Relaxed structures from a DFT study of interstitial Pd in Ta3N5 (Cmcm)

They can include metastable forms and reference structures, such as a clean host or a free molecule. Learned potentials proposed many of the starting structures, and made any amorphous part.

A periodic cell (N50PdTa30, charge +2), relaxed in r2SCAN with forces of up to 0.10 eV/Å left:
81
Lattice="0 -10.2616 0 0 0 10.2984 -9.6807 -5.1308 0" pbc="T T T"
Ta -7.817 -11.674 0.586
Ta -3.809 -11.671 0.575
Ta -9.674 -6.479 0.617
Ta -5.817 -6.48 0.604
Ta -1.957 -6.481 0.616
N -0.044 -7.119 0.741
N -1.911 -1.986 0.745
N -5.813 -11.941 0.838
N -7.749 -7.095 0.78
N -3.892 -7.09 0.776
N -0.01 -9.767 1.223
N -5.815 -4.572 1.151
N -1.951 -4.638 1.219
N -7.905 -9.796 1.255
N -3.738 -9.792 1.252
Pd -5.822 -9.902 1.497
N -5.822 -7.88 2.44
N -7.756 -12.702 2.554
Ta -7.839 -8.213 2.62
Ta -3.81 -8.216 2.61
Ta -0.011 -8.246 2.574
N -1.912 -7.516 2.58
Ta -5.825 -3.124 2.614
Ta -1.961 -3.117 2.577
N -3.882 -2.434 2.564
N -0.05 -2.384 2.587
N -7.793 -9.769 3.935
N -3.827 -9.769 3.933
N -0.017 -9.763 3.932
N -5.819 -4.654 3.908
N -1.931 -4.633 3.93
N -5.823 -12.241 4.39
N -7.736 -7.067 4.354
N -3.902 -7.067 4.351
N -0.008 -7.089 4.391
N -1.95 -1.959 4.397
Ta -7.774 -11.622 4.532
Ta -3.864 -11.626 4.521
Ta -1.933 -6.475 4.533
Ta -0.024 -1.347 4.531
Ta -5.816 -6.473 4.623
Ta -7.766 -8.889 5.768
Ta -3.868 -8.895 5.763
Ta -0.013 -8.879 5.769
Ta -5.819 -3.707 5.758
Ta -1.94 -3.745 5.771
N -7.755 -13.404 5.912
N -5.814 -8.283 5.909
N -1.946 -8.27 5.908
N -3.879 -3.143 5.909
N -0.004 -3.14 5.904
N -7.758 -10.732 6.369
N -3.891 -10.734 6.368
N -5.817 -5.597 6.371
N -1.946 -5.598 6.375
N -0.015 -0.466 6.376
N -5.816 -12.956 7.705
Ta -7.751 -12.25 7.715
Ta -3.865 -12.253 7.71
N -7.756 -7.832 7.723
N -3.874 -7.834 7.725
N -0.002 -7.812 7.734
Ta -5.808 -7.171 7.703
Ta -1.927 -7.128 7.714
N -1.946 -2.681 7.727
Ta -0.007 -1.996 7.715
N -5.822 -5.614 9.04
N -7.756 -10.72 9.063
N -3.869 -10.718 9.062
N -9.672 -5.607 9.071
N -1.959 -5.605 9.07
N -1.948 -8.292 9.531
N -5.818 -8.227 9.52
N -0.005 -3.161 9.532
N -7.734 -13.393 9.559
Ta -7.778 -8.865 9.634
Ta -3.863 -8.86 9.626
Ta -5.821 -3.801 9.582
N -3.896 -3.132 9.553
Ta -0.019 -8.887 9.671
Ta -1.944 -3.756 9.671

A periodic cell (N50PdTa30, charge +4), relaxed in r2SCAN with forces of up to 0.22 eV/Å left:
81
Lattice="0 -10.2616 0 0 0 10.2984 -9.6807 -5.1308 0" pbc="T T T"
Ta -0.093 -1.441 0.432
Ta -7.735 -11.694 0.607
Ta -3.891 -11.642 0.582
Ta -5.757 -6.508 0.596
Ta -1.941 -6.51 0.626
N -0.003 -7.162 0.741
N -5.81 -12.263 0.752
N -3.859 -7.123 0.756
N -1.951 -1.968 0.767
N -7.756 -6.979 0.896
N -9.558 -14.943 1.237
N -7.727 -9.809 1.157
N -3.86 -9.806 1.21
N -5.88 -4.669 1.23
N -1.907 -4.649 1.21
N -7.751 -12.661 2.567
Ta -7.622 -8.422 2.565
Ta -3.854 -8.299 2.567
Ta -0.015 -8.189 2.57
N -5.777 -7.671 2.565
N -9.597 -7.534 2.57
N -1.931 -7.541 2.568
Pd -8.364 -5.783 2.564
Ta -5.812 -3.129 2.566
Ta -1.971 -3.105 2.563
N -3.87 -2.521 2.564
N -9.541 -14.94 3.902
N -3.851 -9.806 3.925
N -5.874 -4.668 3.904
N -1.903 -4.649 3.921
N -7.76 -9.808 3.972
N -7.755 -6.986 4.242
N -5.807 -12.258 4.373
N -0.004 -7.155 4.393
N -3.861 -7.121 4.373
N -1.95 -1.972 4.36
Ta -7.737 -11.691 4.53
Ta -3.891 -11.642 4.548
Ta -5.758 -6.509 4.541
Ta -1.942 -6.51 4.511
Ta -0.091 -1.439 4.696
Ta -7.732 -8.979 5.816
Ta -3.883 -8.909 5.758
Ta -0.008 -8.869 5.809
Ta -5.796 -3.773 5.772
Ta -1.954 -3.816 5.771
N -7.736 -13.418 5.901
N -9.66 -8.285 5.888
N -5.838 -8.287 5.872
N -1.94 -8.311 5.897
N -3.864 -3.19 5.896
N -7.708 -10.779 6.395
N -3.9 -10.766 6.366
N -5.786 -5.629 6.361
N -1.932 -5.643 6.374
N -0.088 -0.473 6.407
N -9.679 -13.039 7.715
N -5.791 -13.002 7.716
Ta -7.703 -12.332 7.714
Ta -3.848 -12.295 7.714
N -7.748 -7.852 7.714
N -3.892 -7.86 7.717
Ta -5.813 -7.154 7.716
Ta -1.97 -7.179 7.718
N -1.923 -2.73 7.716
Ta 0 -2.044 7.714
N -7.763 -10.783 9.033
N -0.064 -0.474 9.025
N -3.893 -10.766 9.061
N -5.774 -5.632 9.07
N -1.935 -5.643 9.059
N -7.736 -13.421 9.53
N -9.66 -8.283 9.545
N -1.939 -8.313 9.535
N -3.865 -3.188 9.537
Ta -7.736 -8.984 9.608
Ta -0.005 -8.867 9.632
N -5.842 -8.291 9.562
Ta -3.883 -8.909 9.675
Ta -5.798 -3.775 9.658
Ta -1.959 -3.813 9.653

A periodic cell (N50PdTa30), relaxed in r2SCAN with forces of up to 0.11 eV/Å left:
81
Lattice="0 -10.2616 0 0 0 10.2984 -9.6807 -5.1308 0" pbc="T T T"
Ta -7.766 -11.689 0.592
Ta -3.844 -11.693 0.586
Ta -9.666 -6.514 0.601
Ta -5.808 -6.495 0.597
Ta -1.947 -6.516 0.605
N -5.808 -12.298 0.722
N -3.885 -7.128 0.746
N -0.021 -7.13 0.735
N -1.912 -2 0.738
N -7.735 -7.125 0.751
N -7.925 -9.803 1.24
N -3.693 -9.808 1.235
N -0.002 -9.793 1.213
N -5.811 -4.663 1.214
N -1.943 -4.664 1.212
Pd -5.809 -9.86 1.351
N -7.75 -12.707 2.551
Ta -0.011 -8.254 2.558
Ta -7.765 -8.207 2.604
Ta -3.867 -8.208 2.598
N -5.811 -7.454 2.61
N -1.932 -7.549 2.565
Ta -5.817 -3.13 2.556
Ta -1.941 -3.123 2.561
N -3.871 -2.445 2.551
N -0.009 -2.419 2.572
N -7.722 -9.765 3.92
N -3.883 -9.767 3.916
N -0.003 -9.778 3.913
N -5.805 -4.64 3.912
N -1.926 -4.647 3.913
N -9.674 -12.23 4.367
N -5.81 -12.221 4.363
N -7.758 -7.088 4.396
N -3.859 -7.089 4.39
N -1.946 -1.97 4.37
Ta -7.74 -11.621 4.518
Ta -3.875 -11.622 4.516
Ta -5.807 -6.492 4.515
Ta -1.918 -6.492 4.528
Ta -0.014 -1.362 4.526
Ta -9.677 -14.022 5.755
Ta -7.749 -8.887 5.772
Ta -3.866 -8.889 5.766
Ta -5.809 -3.752 5.75
Ta -1.94 -3.76 5.757
N -7.741 -13.415 5.893
N -5.804 -8.282 5.89
N -1.926 -8.291 5.894
N -3.872 -3.154 5.892
N -0.004 -3.163 5.894
N -7.757 -10.744 6.36
N -3.863 -10.745 6.357
N -5.81 -5.591 6.368
N -1.932 -5.611 6.365
N -0.009 -0.48 6.365
N -9.676 -12.968 7.712
N -5.804 -12.971 7.712
Ta -7.734 -12.283 7.712
Ta -3.859 -12.284 7.708
N -7.747 -7.83 7.698
N -3.862 -7.832 7.7
Ta -9.669 -7.155 7.71
Ta -1.923 -7.156 7.711
Ta -5.794 -7.142 7.684
N -1.933 -2.707 7.71
N -7.716 -10.758 9.058
N -3.899 -10.758 9.054
N -5.806 -5.614 9.054
N -1.924 -5.629 9.06
N 0.001 -0.497 9.059
N -5.809 -8.259 9.449
N -7.754 -13.437 9.522
N -9.668 -8.306 9.514
N -1.946 -8.309 9.513
N -3.857 -3.176 9.52
Ta -7.729 -8.905 9.669
Ta -3.893 -8.906 9.664
Ta -0.022 -8.908 9.662
Ta -5.811 -3.771 9.651
Ta -1.92 -3.779 9.663

A periodic cell (N50PdTa30, charge +1, atomic moments summing to 0.9 μB), relaxed in r2SCAN with forces of up to 0.12 eV/Å left:
81
Lattice="0 -10.2616 0 0 0 10.2984 -9.6807 -5.1308 0" pbc="T T T"
Ta -7.801 -11.688 0.578
Ta -3.809 -11.691 0.574
Ta -9.66 -6.504 0.603
Ta -5.806 -6.49 0.602
Ta -1.951 -6.505 0.605
N -0.033 -7.132 0.734
N -1.901 -2.002 0.736
N -5.806 -12.133 0.773
N -7.735 -7.117 0.759
N -3.885 -7.114 0.755
N -9.678 -14.919 1.211
N -7.934 -9.799 1.233
N -3.689 -9.8 1.229
N -1.945 -4.657 1.211
N -5.807 -4.62 1.181
Pd -5.812 -9.927 1.4
N -7.752 -12.707 2.549
Ta -0.008 -8.258 2.563
Ta -7.8 -8.216 2.607
Ta -3.833 -8.218 2.601
N -5.811 -7.618 2.559
N -1.919 -7.541 2.568
Ta -5.817 -3.118 2.579
Ta -1.944 -3.127 2.565
N -3.868 -2.442 2.551
N -0.023 -2.409 2.576
N -7.735 -9.775 3.916
N -3.87 -9.776 3.914
N -0.006 -9.778 3.916
N -5.808 -4.655 3.9
N -1.923 -4.648 3.916
N -9.676 -12.234 4.376
N -5.81 -12.241 4.372
N -7.75 -7.09 4.38
N -3.868 -7.09 4.375
N -1.944 -1.973 4.38
Ta -7.75 -11.63 4.517
Ta -3.864 -11.631 4.515
Ta -5.807 -6.498 4.532
Ta -1.919 -6.491 4.528
Ta -0.015 -1.36 4.526
Ta -5.809 -3.752 5.745
Ta -9.679 -14.024 5.759
Ta -7.75 -8.895 5.765
Ta -3.864 -8.896 5.761
Ta -1.936 -3.76 5.76
N -7.739 -13.422 5.896
N -9.68 -8.291 5.896
N -5.804 -8.292 5.892
N -1.931 -8.291 5.897
N -3.873 -3.16 5.895
N -7.755 -10.747 6.357
N -3.866 -10.747 6.356
N -5.806 -5.615 6.353
N -1.932 -5.612 6.365
N -0.009 -0.481 6.367
N -9.673 -12.965 7.714
N -5.804 -12.967 7.706
Ta -7.734 -12.276 7.705
Ta -3.86 -12.277 7.701
N -7.742 -7.838 7.707
N -3.867 -7.84 7.708
Ta -9.674 -7.151 7.707
Ta -5.796 -7.156 7.684
Ta -1.919 -7.151 7.706
N -1.935 -2.703 7.712
N -5.811 -5.608 9.045
N -7.732 -10.746 9.053
N -3.88 -10.746 9.05
N -9.671 -5.624 9.059
N -1.936 -5.625 9.059
N -7.743 -13.419 9.537
N -9.673 -8.304 9.513
N -5.808 -8.257 9.501
N -1.941 -8.305 9.513
N -3.869 -3.158 9.535
Ta -7.753 -8.892 9.646
Ta -3.869 -8.893 9.641
Ta -5.812 -3.784 9.624
Ta -0.017 -8.906 9.661
Ta -1.925 -3.777 9.662

A periodic cell (N50PdTa30, charge +3, atomic moments summing to 0.8 μB), relaxed in r2SCAN with forces of up to 0.19 eV/Å left:
81
Lattice="0 -10.2616 0 0 0 10.2984 -9.6807 -5.1308 0" pbc="T T T"
Ta -0.079 -1.451 0.481
Ta -7.733 -11.682 0.608
Ta -3.887 -11.645 0.599
Ta -5.766 -6.507 0.605
Ta -1.945 -6.524 0.615
N -5.812 -12.257 0.741
N -3.864 -7.128 0.749
N -0.002 -7.147 0.742
N -1.953 -1.981 0.766
N -7.755 -6.975 0.894
N -9.562 -14.933 1.237
N -7.722 -9.802 1.163
N -3.867 -9.803 1.21
N -5.817 -4.658 1.225
N -1.947 -4.668 1.205
N -7.744 -12.65 2.567
Ta -7.675 -8.384 2.564
Ta -3.871 -8.291 2.565
Ta -0.012 -8.173 2.568
N -9.672 -7.711 2.568
N -5.782 -7.646 2.566
N -1.936 -7.545 2.567
Pd -8.299 -5.669 2.564
Ta -1.965 -3.156 2.565
Ta -5.794 -3.116 2.566
N -3.882 -2.46 2.565
N -9.545 -14.93 3.9
N -3.858 -9.802 3.922
N -5.807 -4.658 3.909
N -1.941 -4.669 3.931
N -7.74 -9.802 3.966
N -7.757 -6.986 4.244
N -5.81 -12.254 4.386
N -3.866 -7.128 4.38
N -0.003 -7.143 4.391
N -1.954 -1.981 4.363
Ta -7.733 -11.682 4.529
Ta -3.887 -11.642 4.533
Ta -5.769 -6.508 4.527
Ta -1.946 -6.526 4.521
Ta -0.079 -1.45 4.648
Ta -7.732 -8.97 5.805
Ta -3.885 -8.915 5.759
Ta -0.003 -8.884 5.8
Ta -5.793 -3.777 5.767
Ta -1.953 -3.812 5.773
N -7.736 -13.423 5.901
N -9.661 -8.287 5.879
N -5.832 -8.293 5.881
N -1.936 -8.319 5.897
N -3.862 -3.188 5.903
N -7.727 -10.773 6.395
N -3.894 -10.766 6.367
N -5.806 -5.631 6.36
N -1.924 -5.644 6.377
N -0.085 -0.489 6.385
N -9.676 -13.039 7.714
N -5.791 -12.988 7.716
Ta -7.709 -12.33 7.714
Ta -3.851 -12.292 7.716
N -3.887 -7.852 7.716
N -7.752 -7.846 7.715
Ta -5.813 -7.154 7.714
Ta -1.958 -7.182 7.717
N -1.92 -2.736 7.718
Ta -0.001 -2.038 7.717
N -7.76 -10.777 9.035
N -0.07 -0.488 9.047
N -3.885 -10.764 9.063
N -5.792 -5.632 9.069
N -1.924 -5.645 9.054
N -7.736 -13.427 9.53
N -1.935 -8.318 9.535
N -3.863 -3.188 9.532
Ta -7.735 -8.975 9.616
Ta -0.001 -8.88 9.64
N -9.661 -8.287 9.555
N -5.837 -8.295 9.554
Ta -3.886 -8.911 9.671
Ta -5.795 -3.778 9.662
Ta -1.958 -3.811 9.655

A periodic cell (N50PdTa30, charge +4), relaxed in r2SCAN with forces of up to 0.20 eV/Å left:
81
Lattice="0 -10.2616 0 0 0 10.2984 -9.6807 -5.1308 0" pbc="T T T"
Ta -3.85 -11.656 0.636
Ta -7.723 -11.644 0.609
Ta -9.661 -6.523 0.637
Ta -5.796 -6.514 0.608
Ta -1.917 -6.521 0.617
N -5.784 -12.244 0.73
N -7.737 -7.111 0.725
N -1.919 -1.989 0.74
N -9.667 -12.257 0.751
N -3.855 -7.123 0.75
N -9.611 -14.931 1.186
N -7.731 -9.79 1.216
N -3.902 -9.801 1.187
N -5.802 -4.662 1.218
N -1.924 -4.645 1.217
Ta -9.65 -13.404 2.549
N -7.724 -12.711 2.559
Ta -7.721 -8.266 2.556
Ta -3.883 -8.274 2.553
N -5.803 -7.582 2.56
N -1.922 -7.575 2.55
N -9.67 -7.514 2.556
Ta -5.812 -3.13 2.558
Ta -1.93 -3.105 2.554
N -3.854 -2.393 2.554
N -9.587 -14.935 3.922
N -7.738 -9.793 3.904
N -3.918 -9.804 3.923
N -5.765 -4.662 3.903
N -1.895 -4.649 3.887
N -9.668 -12.272 4.367
N -5.781 -12.245 4.385
N -7.741 -7.117 4.395
N -3.852 -7.135 4.365
N -1.922 -2.006 4.369
Ta -7.719 -11.645 4.503
Ta -3.85 -11.649 4.484
Ta -9.665 -6.517 4.472
Ta -5.797 -6.515 4.504
Ta -1.915 -6.515 4.459
Ta -9.666 -13.982 5.737
Ta -7.695 -8.925 5.74
Ta -3.848 -8.851 5.735
Ta -5.816 -3.793 5.733
Ta -1.917 -3.776 5.693
N -7.739 -13.449 5.897
N -9.657 -8.316 5.943
N -5.772 -8.314 5.893
N -1.917 -8.267 5.896
N -3.855 -3.184 5.938
N -7.724 -10.767 6.346
N -5.807 -5.632 6.346
N -1.934 -5.611 6.32
N -3.617 -10.752 6.397
N -0.231 -0.491 6.392
N -5.855 -12.979 7.712
Ta -7.758 -12.276 7.71
Pd -1.917 -10.599 7.687
N -7.656 -7.858 7.71
N -3.828 -7.824 7.703
N -0.005 -7.834 7.704
Ta -9.539 -7.28 7.717
Ta -5.746 -7.139 7.708
Ta -1.916 -7.074 7.698
N -1.912 -2.548 7.739
Ta -3.973 -2.147 7.72
N -3.637 -10.74 8.997
N -0.211 -0.48 9
N -7.714 -10.762 9.066
N -5.799 -5.629 9.065
N -1.911 -5.576 9.06
N -7.75 -13.442 9.524
N -9.643 -8.307 9.497
N -5.767 -8.309 9.526
N -1.922 -8.227 9.534
N -3.869 -3.18 9.5
Ta -9.678 -13.985 9.672
Ta -7.693 -8.923 9.678
Ta -3.851 -8.854 9.683
Ta -5.828 -3.791 9.688
Ta -1.922 -3.762 9.716

A periodic cell (N50PdTa30, charge +4), relaxed in r2SCAN:
81
Lattice="0 -10.2616 0 0 0 10.2984 -9.6807 -5.1308 0" pbc="T T T"
Ta -7.757 -11.65 0.612
Ta -3.864 -11.652 0.615
Ta -9.676 -6.524 0.635
Ta -5.809 -6.524 0.631
Ta -1.945 -6.52 0.629
N -5.814 -12.239 0.781
N -7.738 -7.131 0.784
N -3.883 -7.132 0.783
N -0.013 -7.117 0.786
N -1.933 -1.988 0.78
N -0.017 -9.8 1.232
N -5.801 -4.66 1.231
N -1.938 -4.67 1.232
N -7.781 -9.803 1.25
N -3.851 -9.804 1.25
Ta -0.069 -8.3 2.548
Ta -5.816 -3.171 2.542
Ta -1.891 -3.168 2.547
N -7.766 -12.747 2.588
Ta -7.734 -8.287 2.572
Ta -3.903 -8.289 2.575
N -9.648 -7.609 2.587
N -1.982 -7.619 2.596
N -5.814 -7.539 2.603
N -3.859 -2.479 2.59
N -9.641 -14.914 3.946
N -1.968 -4.652 3.946
N -7.527 -9.836 3.987
N -4.085 -9.834 3.991
N -5.799 -4.629 3.955
N -5.812 -12.212 4.401
Ta -7.863 -11.79 4.417
Ta -3.756 -11.79 4.429
N -0.066 -7.098 4.379
N -1.876 -1.968 4.374
N -7.743 -7.174 4.453
N -3.885 -7.168 4.456
Ta -9.645 -6.488 4.525
Ta -5.807 -6.497 4.493
Ta -1.972 -6.489 4.525
Pd -5.811 -10.274 5.164
Ta -9.651 -14.054 5.804
Ta -5.816 -3.787 5.837
Ta -1.979 -3.794 5.801
N -7.738 -13.377 5.87
Ta -7.869 -8.753 5.901
Ta -3.761 -8.757 5.91
N -5.811 -8.335 5.928
N -1.877 -8.313 5.949
N -3.881 -3.11 5.877
N -0.068 -3.184 5.955
N -7.538 -10.71 6.338
N -4.094 -10.71 6.342
N -5.824 -5.656 6.372
N -9.658 -5.63 6.381
N -1.983 -5.63 6.382
N -5.811 -13.007 7.725
N -9.642 -12.927 7.731
Ta -7.72 -12.254 7.749
N -7.765 -7.804 7.739
N -3.857 -7.797 7.74
N -1.975 -2.673 7.741
Ta -3.89 -12.26 7.757
Ta -5.806 -7.114 7.788
Ta -1.874 -7.113 7.78
Ta -0.052 -1.983 7.782
N -7.771 -10.743 9.077
N -3.843 -10.743 9.08
N -5.823 -5.624 9.097
N -1.927 -5.613 9.097
N -0.003 -0.482 9.096
N -7.741 -13.412 9.546
N -5.81 -8.306 9.547
N -1.93 -8.297 9.542
N -3.886 -3.153 9.544
N -0.01 -3.164 9.548
Ta -9.678 -14.023 9.698
Ta -7.759 -8.895 9.713
Ta -3.866 -8.894 9.715
Ta -5.817 -3.759 9.699
Ta -1.947 -3.758 9.693

A periodic cell (N50PdTa30, charge +2), relaxed in r2SCAN with forces of up to 0.11 eV/Å left:
81
Lattice="0 -10.2616 0 0 0 10.2984 -9.6807 -5.1308 0" pbc="T T T"
Ta -7.726 -11.66 0.615
Ta -3.896 -11.661 0.606
Ta -5.812 -6.483 0.597
Ta -1.92 -6.495 0.609
Ta -0.026 -1.365 0.616
N -5.815 -12.291 0.714
N -3.874 -7.109 0.747
N -9.674 -12.215 0.767
N -7.76 -7.106 0.752
N -1.959 -1.961 0.765
N -0.02 -9.775 1.219
N -5.817 -4.645 1.205
N -1.935 -4.646 1.221
N -7.507 -9.779 1.274
N -4.126 -9.783 1.272
N -7.737 -12.708 2.572
Pd -5.82 -10.077 2.571
Ta -0.009 -8.246 2.571
Ta -7.749 -8.107 2.574
Ta -3.894 -8.114 2.573
N -1.939 -7.57 2.571
N -5.818 -7.336 2.575
Ta -5.819 -3.177 2.573
Ta -1.956 -3.119 2.571
N -3.898 -2.452 2.573
N -0.019 -2.425 2.573
N -7.496 -9.778 3.878
N -4.125 -9.78 3.873
N -0.017 -9.774 3.927
N -5.811 -4.646 3.943
N -1.93 -4.647 3.927
N -5.816 -12.29 4.431
N -9.676 -12.219 4.376
N -7.763 -7.106 4.394
N -3.875 -7.107 4.397
N -1.96 -1.96 4.378
Ta -7.729 -11.661 4.53
Ta -3.899 -11.659 4.536
Ta -1.923 -6.495 4.537
Ta -0.03 -1.362 4.535
Ta -5.816 -6.482 4.553
Ta -7.745 -8.875 5.8
Ta -3.893 -8.874 5.793
Ta -0.012 -8.894 5.765
Ta -1.94 -3.764 5.766
Ta -5.818 -3.748 5.798
N -7.758 -13.407 5.918
N -9.68 -8.292 5.895
N -5.814 -8.27 5.921
N -1.95 -8.296 5.899
N -3.87 -3.147 5.92
N -7.823 -10.732 6.348
N -3.822 -10.732 6.35
N -5.826 -5.601 6.394
N -1.949 -5.614 6.374
N -0.001 -0.483 6.376
N -5.813 -12.916 7.722
Ta -7.761 -12.258 7.722
Ta -3.851 -12.258 7.721
N -7.747 -7.876 7.723
N -3.881 -7.867 7.723
N -0.015 -7.824 7.722
Ta -5.805 -7.134 7.723
Ta -1.918 -7.143 7.722
N -1.929 -2.691 7.723
Ta -0.015 -2.009 7.725
N -7.809 -10.733 9.093
N -3.819 -10.731 9.091
N -9.678 -5.614 9.07
N -5.815 -5.603 9.051
N -1.945 -5.614 9.068
N -7.758 -13.406 9.526
N -5.817 -8.272 9.529
N -1.949 -8.296 9.549
N -3.872 -3.147 9.525
Ta -7.747 -8.875 9.642
Ta -3.894 -8.872 9.646
Ta -5.819 -3.75 9.645
N 0 -3.164 9.553
Ta -0.013 -8.893 9.675
Ta -1.943 -3.764 9.677

A periodic cell (N50PdTa30, charge +1, atomic moments summing to 0.9 μB), relaxed in r2SCAN with forces of up to 0.28 eV/Å left:
81
Lattice="0 -10.2616 0 0 0 10.2984 -9.6807 -5.1308 0" pbc="T T T"
Ta -7.763 -11.597 0.568
Ta -3.872 -11.591 0.6
Ta -5.82 -6.478 0.611
Ta -1.972 -6.461 0.603
Ta -0.026 -1.344 0.606
N -7.768 -7.088 0.748
N -3.903 -7.072 0.738
N -0.024 -7.056 0.746
N -1.95 -1.941 0.742
N -5.828 -12.182 0.759
N -7.777 -9.763 1.225
N -3.885 -9.746 1.207
N -0.045 -9.748 1.204
N -5.815 -4.617 1.205
N -1.965 -4.615 1.207
Ta -5.781 -13.323 2.513
Ta -7.778 -8.231 2.548
Ta -0.084 -8.191 2.512
N -1.99 -7.5 2.546
N -7.771 -12.814 2.585
Ta -3.907 -8.226 2.559
N -5.83 -7.545 2.566
Ta -1.963 -3.096 2.562
N -3.867 -2.371 2.554
N -0.028 -2.413 2.572
Pd -7.759 -4.706 3.687
N -3.894 -9.758 3.913
N -0.211 -9.771 3.892
N -7.762 -9.732 3.941
N -5.631 -4.645 3.895
N -1.955 -4.625 3.914
N -7.768 -6.992 4.348
N -5.848 -12.215 4.358
N -3.868 -7.104 4.387
N -0.016 -7.087 4.361
N -1.988 -1.969 4.389
Ta -7.771 -11.592 4.543
Ta -3.909 -11.605 4.519
Ta -5.781 -6.524 4.548
Ta -1.947 -6.473 4.522
Ta -0.07 -1.388 4.546
Ta -7.77 -8.884 5.798
Ta -3.886 -8.876 5.757
Ta -0.036 -8.862 5.772
Ta -5.827 -3.733 5.77
Ta -1.973 -3.74 5.761
N -7.768 -13.356 5.937
N -5.831 -8.261 5.892
N -1.954 -8.272 5.911
N -3.9 -3.142 5.91
N -0.019 -3.127 5.889
N -7.778 -10.714 6.381
N -3.906 -10.725 6.36
N -5.856 -5.585 6.367
N -1.953 -5.591 6.36
N -0.011 -0.453 6.368
N -5.824 -12.941 7.716
Ta -7.756 -12.268 7.738
Ta -3.883 -12.25 7.718
N -7.765 -7.816 7.718
N -3.896 -7.8 7.71
N -0.024 -7.809 7.717
Ta -5.819 -7.117 7.718
Ta -1.954 -7.118 7.718
N -1.953 -2.67 7.708
Ta -0.015 -1.986 7.715
N -7.758 -10.717 9.072
N -3.886 -10.712 9.055
N -5.826 -5.588 9.06
N -1.967 -5.581 9.054
N -0.019 -0.457 9.06
N -7.765 -13.4 9.53
N -5.833 -8.259 9.529
N -1.96 -8.261 9.527
N -3.893 -3.128 9.53
N -0.02 -3.131 9.526
Ta -3.897 -8.86 9.66
Ta -0.035 -8.869 9.655
Ta -7.771 -8.844 9.676
Ta -5.824 -3.744 9.656
Ta -1.961 -3.731 9.661

A periodic cell (N50PdTa30, charge +1, atomic moments summing to 0.9 μB), relaxed in r2SCAN:
81
Lattice="0 -10.2616 0 0 0 10.2984 -9.6807 -5.1308 0" pbc="T T T"
Ta -7.701 -11.622 0.632
Ta -3.826 -11.632 0.65
Ta -5.77 -6.492 0.632
Ta -9.642 -6.504 0.653
Ta -1.894 -6.5 0.652
N -9.638 -12.227 0.781
N -5.768 -12.221 0.765
N -7.711 -7.094 0.763
N -3.841 -7.095 0.782
N -1.899 -1.966 0.772
N -9.614 -14.909 1.229
N -7.712 -9.773 1.24
N -3.865 -9.776 1.232
N -5.773 -4.639 1.239
N -1.899 -4.645 1.25
Ta -9.641 -13.374 2.584
N -7.702 -12.692 2.586
Ta -7.708 -8.244 2.585
Ta -3.856 -8.242 2.585
N -5.782 -7.559 2.585
N -1.9 -7.579 2.586
N -9.647 -7.534 2.586
Ta -5.789 -3.109 2.585
Ta -1.909 -3.115 2.585
N -3.834 -2.406 2.586
N -9.609 -14.909 3.945
N -7.706 -9.774 3.932
N -3.863 -9.777 3.944
N -5.767 -4.64 3.934
N -1.893 -4.648 3.921
N -9.639 -12.23 4.39
N -5.769 -12.224 4.405
N -7.711 -7.097 4.406
N -3.842 -7.096 4.389
N -1.899 -1.969 4.397
Ta -7.704 -11.622 4.542
Ta -3.83 -11.634 4.521
Ta -9.644 -6.503 4.518
Ta -5.771 -6.492 4.542
Ta -1.898 -6.502 4.523
Ta -9.648 -14.008 5.77
Ta -7.691 -8.892 5.776
Ta -3.83 -8.875 5.768
Ta -5.783 -3.759 5.773
Ta -1.899 -3.772 5.766
N -7.712 -13.425 5.928
N -9.634 -8.287 5.914
N -5.76 -8.288 5.924
N -1.896 -8.245 5.885
N -3.836 -3.154 5.912
N -7.7 -10.742 6.381
N -3.726 -10.739 6.41
N -5.783 -5.608 6.383
N -1.902 -5.612 6.373
N -0.07 -0.484 6.411
N -5.772 -12.953 7.735
N -9.648 -12.933 7.736
Ta -7.703 -12.272 7.737
Pd -1.886 -10.333 7.741
N -7.693 -7.843 7.736
N -3.826 -7.803 7.736
Ta -9.639 -7.242 7.733
Ta -5.756 -7.136 7.738
Ta -1.893 -7.109 7.737
N -1.894 -2.862 7.734
Ta -3.821 -2.101 7.734
N -7.694 -10.742 9.088
N -3.728 -10.737 9.06
N -5.777 -5.607 9.087
N -1.899 -5.611 9.095
N -0.069 -0.48 9.059
N -7.713 -13.425 9.545
N -9.637 -8.286 9.559
N -5.762 -8.287 9.551
N -1.899 -8.243 9.59
N -3.837 -3.152 9.559
Ta -9.652 -14.006 9.7
Ta -7.697 -8.89 9.692
Ta -3.833 -8.872 9.704
Ta -5.785 -3.757 9.697
Ta -1.901 -3.77 9.701
